1. CaLa2O3Te (C2/m): HSE Eg (HSE06) 2.92 eV
2. AgInTeS (I212121): r2SCAN+rVV10 effective hole mass mh* along the direction of largest mass 1.06 m_0, splitting between the top two valence bands at the VBM 0.00 eV, smallest vertical gap to the next band up among states near the conduction band edge 1.88 eV, closest approach in energy of the top valence band to the next lower band around the VBM 0.00 eV, Nv*K* (electrons) 0.9
3. Pb2TeSe (R-3m): HSE calculated band gap Eg 0.94 eV; vs experiment: PbSe0.5Te0.5 (alloy, Fm-3m): band gap = 0.3 eV (300 K, optical gap)
4. Mg3AgAl3Si2 (P-62m): r²SCAN volume per atom 17.7 Å^3/atom